DFT-PBEsol predicts that NaLiAsPN4 (space group I-4) (ε_[001] = -0.75%, uniaxial) has a volume of 11 Å³/atom.

MACE-MPA-0+D3(BJ) (machine-learned potential) predicts that wurtz-stannite Ag2CdGeS4 has a volume of 23 Å³/atom.

Experiment gives NaInTe2 (I4/mcm) a volume of 31.53 Å³/atom (diffraction). DFT-r2SCAN gives NaInTe2 (space group I4/mcm) a volume of 32 Å³/atom.

PBE+D3(BJ) predicts that ZrTe2 (space group Pa-3) has a volume of 29 Å³/atom.

PBE+D3(BJ) predicts that Mo3VS8 (space group Pmm2) has a volume of 17 Å³/atom.

MACE-MPA-0 (machine-learned potential) predicts that Cd3HgO4 (space group Pm-3m) has a volume of 14 Å³/atom.

DFT-PBE gives Cu4SbAs (space group P4mm) (+0.75% biaxial strain parallel to (001)) a volume of 16 Å³/atom.

PET-MAD-S 1.6 (machine-learned potential) gives YScN2 (space group R-3m) a volume of 13 Å³/atom.